Computed values

## ZrRu2Sn [Fm-3m], +1% biaxial strain in the (001) plane
DFT (PBEsol) results
volume: 16.6 Å3/atom

## CdZn2SeTe2 [P2], -1.2% uniaxial strain along [010]
hybrid DFT (HSE06) results
volume: 25.9 Å3/atom

## tetragonal Ba<sub>2</sub>ZrPbO<sub>6</sub> [I4/m, No. 87]
vdW-DF-cx results
volume: 15.4 Å3/atom

## rutile niobium dioxide [P4<sub>2</sub>/mnm, No. 136]
DFT (PBEsol) results
volume: 11.7 Å3/atom
experiment: NbO2 (I41/a): volume 11.72 Å³/atom (diffraction)